We ran PBEsol on rhombohedral YNiSi2 (No. 166) and found that its resistivity from phonons at 300 K (in the basal plane) is 12.57 μΩ cm, its resistivity from phonons at 300 K (along c) is 17.52 μΩ cm, its electron-phonon coupling constant λ is 0.259 and its electrons' mean free path at 300 K is 11.36 nm.
We ran WC on cubic TaNbMoPd (No. 216) and found that its volume is 16.4 Å³ per atom.
We ran HSE06 on trigonal NbTiMo4 (No. 156) (remark: doubtful: the average over energy may be far from the value at the Fermi level itself, and can even change the other way) and found that its density of states within about 0.2 eV of the Fermi level is 0.667 states/eV per atom.
When CsRbHgGeSe4 (I222) is calculated with LDA, the volume is 29.0 Å³ per atom.
When BiSb3S2Te4 (R3m) is calculated with LDA (remark: doubtful: the gap is so narrow that the bands may be inverted), the electron effective mass is 0.17 electron masses.
We ran r2SCAN on YNi2B2C (I4/mmm) and found that its lattice constant a is 3.518 Å, its lattice constant c is 10.41 Å, its density is 6.183 g/cm³, its mean distance to the nearest neighbour is 1.854 Å, its shortest distance from Y to its first shell of neighbours is 2.488 Å and its longest distance from Y to its first shell of neighbours is 2.488 Å. In experiments on it, a = 3.533 Å (diffraction).
When Lu3Sb2S (P-3m1) is calculated with PBEsol (remark: without LO-TO splitting), the highest zone-center phonon is 253 cm⁻¹.
We ran HSE06 on rhombohedral Ni5AuSn6 (No. 148) (-2.25% biaxial strain in the (0001) plane, other dimensions held) and found that its computed band gap is 0.00 eV.
When trigonal BaMoSbO6 (No. 149) is calculated with PBEsol+U, the computed band gap is 0.00 eV.
We ran r2SCAN on triclinic Na2AgTlBr5Cl (No. 1) and found that its volume is 28.8 Å³ per atom.
When orthorhombic Ba3SrCo2Pd2N2 (No. 69) is calculated with r2SCAN, the density is 6.414 g/cm³, the mean distance to the nearest neighbour is 2.485 Å, the lattice constant a is 6.982 Å, the lattice constant b is 11.16 Å, the lattice constant c is 11.40 Å and the mean distance from Sr to its 2 nearest neighbours is 2.729 Å.
When cubic IrPtGe (No. 216) is calculated with PBEsol, the density of states within about 0.2 eV of the Fermi level is 0.317 states/eV per atom, the mean Fermi velocity is 9.728 10⁵ m/s, the shear modulus (Hill average) is 77.46 GPa, the Young's modulus (Hill average) is 209.1 GPa, the elastic constant C11 is 379.9 GPa and the elastic constant C12 is 158.7 GPa.